Calculated properties

* V2SF2 (R3m, No. 160): r²SCAN formation energy -2.2 eV/atom
* radium silver oxide Ra2AgO3 (P-1, No. 2): r²SCAN formation energy -1.8 eV/atom
* MgBe2Se3 (Cmc21): r²SCAN+rVV10 formation energy -1.1 eV/atom
* sodium nickel cobalt oxide Na3NiCo2O6 (C2/m, No. 12): r²SCAN formation energy -1.5 eV/atom
* rubidium potassium sulfide RbK5S3 (I-4m2, No. 119): r²SCAN+rVV10 formation energy -1.3 eV/atom
* cesium selenide Cs2Se (P42/mnm, No. 136): PBE formation energy -1.0 eV/atom
* lithium rhodium silicide Li2RhSi3 (P63/mmc, No. 194): PBE formation energy -0.5 eV/atom
* intermetallic Re2RhAl2 (I4/mmm, No. 139), NM calculation: r²SCAN formation energy -0.6 eV/atom
* hexagonal GdCl3: r²SCAN+rVV10 formation energy -2.7 eV/atom [measured: formation enthalpy -1007.6 kJ/mol (hexagonal, 298 K)]
* intermetallic KIrBi (P213, No. 198): r²SCAN formation energy 0.1 eV/atom
* NaRu2As2 (I4/mmm): r²SCAN+rVV10 formation energy -0.4 eV/atom
* NaKSO4 (P31c, No. 159): r²SCAN formation energy -2.0 eV/atom
* ordered YAs0.25P0.75 (C2/m, No. 12): r²SCAN formation energy -1.9 eV/atom
* calcium manganese oxide CaMnO3 (I4/mcm, No. 140): r²SCAN formation energy -2.6 eV/atom [measured: CaMnO3 (Pnma): formation enthalpy -1238 kJ/mol (powder)]
* Li2MnH5 (Cmcm), no spin: PBE formation energy -0.2 eV/atom
* Mn3B2O6 (R3c, No. 161): r²SCAN+U formation energy -2.3 eV/atom
* lithium lead bismuth chloride LiPbBiCl6 (P-6, No. 174): r²SCAN+rVV10 formation energy -1.4 eV/atom
* CoNiGa2Ge (P3m1): r²SCAN formation energy -0.3 eV/atom
* KAu5 (P6/mmm): r²SCAN formation energy -0.2 eV/atom
* intermetallic PdHg (Pm-3m, No. 221): r²SCAN formation energy -0.2 eV/atom [measured: PdHg (P4/mmm): formation enthalpy -0.245 eV/atom]
* potassium cobalt nitride KCoN (P42/mmc, No. 131): r²SCAN formation energy 0.1 eV/atom
* cesium gold arsenide Cs3Au3As2 (P63mc, No. 186): r²SCAN+rVV10 formation energy -0.5 eV/atom
* RuP (Pnma): HSE06 formation energy -0.8 eV/atom
* lithium niobium nitride LiNbN2 (Pnma, No. 62): r²SCAN formation energy -1.1 eV/atom
* calcium lutetium antimonide Ca3LuSb3 (R3c, No. 161): r²SCAN+rVV10 formation energy -1.2 eV/atom
* MgGeP2 (Pmc21, No. 26): HSE06 formation energy -0.3 eV/atom
* thallium telluride TlTe (I4/mcm, No. 140): r²SCAN+rVV10 formation energy -0.3 eV/atom [measured: formation enthalpy -45 kJ/mol (at 298 K, by electromotive force measurements)]
* sodium palladium oxide Na2PdO2 (Immm, No. 71): r²SCAN formation energy -1.2 eV/atom
* gadolinium ytterbium tin carbide Gd2YbSnC (P4/mmm, No. 123): r²SCAN formation energy -0.7 eV/atom
* potassium cobalt iron oxide KCoFeO4 (Cc, No. 9): r²SCAN formation energy -1.5 eV/atom
* titanium manganese phosphide TiMnP (Pnma, No. 62): r²SCAN formation energy -1.1 eV/atom
* Rb2LiGdCl6 (Fm-3m): PBE formation energy -2.1 eV/atom